| crystal | symmetry | system | functional | remark | result | measured |
|---|---|---|---|---|---|---|
| Mg₄Sb₂Te | R-3m | temperature: 300, bands: hse06, carriers: electrons, doping: 19 | strained cells' stresses (r2SCAN) | - | longitudinal elastic constant cl (input to AMSET) 78 GPa | - |
| CaHf₃B₈ | P6/mmm | spin-orbit: if heavy | the Boltzmann equation for a metal (on r2SCAN's electron-phonon coupling, with PBEsol's spin-orbit correction) | - | phonon-limited electrical resistivity at 300 K 12.50 μΩ cm; lowest principal value of ρe-ph at 300 K from r2SCAN with any correction for spin-orbit interaction 10.30 μΩ cm; ratio of worst-direction to best-direction resistivity in r2SCAN, after any SOC correction 2.11; electron λ_mfp (300 K, r2SCAN, any SOC correction applied) 19.0 nm; Drude relaxation time at 300 K (r2SCAN, with any spin-orbit correction) 24.5 fs; r2SCAN resistivity of a square wire of width 8 nm at 300 K, including any spin-orbit correction 27.5 μΩ cm | - |
| Cu3Ta4O12 | Im-3 | - | r2SCAN+U | the magnetic order is undecided | largest site-resolved magnetic moment 0.27 Bohr magnetons; magnetization 0.05 T; absolute value of the spin polarization at EF 100 %; lowest energy among non-FM spin configurations, referenced to FM 1 meV per magnetic atom | - |
| BaNiO₃ | Pnma | no spin | r2SCAN+U | - | volume 13.2 Å³/atom | BaNiO3 (P63mc): volume 13.20 Å³/atom (diffraction) |
| Ca3Y2Te3Se2 | R3m | - | r2SCAN meta-GGA | - | formation enthalpy -1.94 eV/atom | - |
| BaSrB₄C₄ | I422 | - | DD-r2SCANH with spin-orbit coupling | - | computed energy gap 0.64 eV | - |
| LaSnSbO₆ | P312 | - | r2SCAN meta-GGA | - | formation enthalpy -2.35 eV/atom | - |
| sulvanite-type Cu₃VTe₄ | - | temperature: 600, bands: hse06, carriers: holes, doping: 19 | strained cells' stresses (r2SCAN) | - | longitudinal elastic constant cl (input to AMSET) 59 GPa | - |
| Al₂PS | P4/mmm | spin-orbit: if heavy | r2SCAN meta-GGA | - | lowest principal value of ρe-ph at 300 K from r2SCAN with any correction for spin-orbit interaction 8.18 μΩ cm; ratio of worst-direction to best-direction resistivity in r2SCAN, after any SOC correction 1.15; electrical resistivity due to phonon scattering at 77 K in the Ziman approximation, using r2SCAN with any correction for spin-orbit interaction 0.80 μΩ cm; temperature coefficient of the phonon-limited resistivity at 300 K (r2SCAN, with any spin-orbit correction) 0.398 % per K; Drude relaxation time at 300 K (r2SCAN, with any spin-orbit correction) 13.0 fs; plasma frequency (r2SCAN, with any SOC correction) 6.48 eV | - |
| Mg4NiO5 | P-3m1 | - | r2SCAN+U | the magnetic order is undecided | net magnetization 0.07 μB/atom | - |
| Cs3BiSe3 | P213 | - | DD-r2SCANH with spin-orbit coupling | - | computed energy gap 3.34 eV | - |
| Hf3TiNi2 | Fd-3m | - | r2SCAN meta-GGA | - | volume 17.0 Å³/atom | - |
| VO2F | Pnma | - | HSE06 hybrid DFT | - | computed energy gap 4.09 eV | - |
| PbHfS₃ | Pnma | - | G0W0 with spin-orbit coupling | - | computed energy gap 1.84 eV | - |
| Ca₂CuO₃ | Immm | - | r2SCAN+U | - | modulus of rigidity (G) 71 GPa; Young's modulus E 179 GPa | - |
| Bi2Ti3O9 | C2/c | - | r2SCANh | - | formation enthalpy -2.59 eV/atom | - |
| In₃GaN₄ | Cm | - | HSE06 hybrid DFT | - | formation enthalpy -0.04 eV/atom | - |
| CuGaSi₂N₄ | Pc | - | r2SCAN+rVV10 | - | volume 10.1 Å³/atom | - |
| GeSiO(PO₄)₂ | P1 | - | r2SCAN meta-GGA | - | net magnetization 0.00 μB/atom | - |
| PdAlO₂ | R-3m | - | r2SCAN meta-GGA | - | ρ 6.63 g/cm3; energy above the convex hull of competing phases -11 meV/atom; E_coh per atom 5.57 eV/atom; DOS at the Fermi level 0.11 per eV per atom | - |
| HgTe | P4₂/mnm | start: HSE06 | G0W0 from HSE06 with spin-orbit coupling | - | G₀W₀ margin of the topological class 0.03 eV; signed inversion gap at the G0W0 level (negative when bands are inverted) -0.21 eV | - |
| Li₅Ti₈O₁₆ | R-3m | - | r2SCAN meta-GGA | the magnetic order is undecided | net magnetization 0.08 μB/atom | - |
| Ba3Al6Si2O16 | C2 | - | r2SCAN meta-GGA | - | volume 15.0 Å³/atom | - |
| Pb₂TeS(010) slab | Pmn2₁ | - | r2SCAN meta-GGA | - | γ_surf 0.18 J m-2 | - |